Calculated properties

compound	space group	case	functional	result	expt.
Cd6TiO8	Fm-3m	at 4 GPa	hybrid DFT (HSE06)	calculated smallest direct gap 1.730 eV; hole mass (harmonic mean over directions) 0.819 m_e	-
Na3P (sodium phosphide)	Pm-3m	-	WC	volume 41.1 Å³ per atom	Na3P (P63/mmc): volume 23.32 Å³/atom (165 K, diffraction)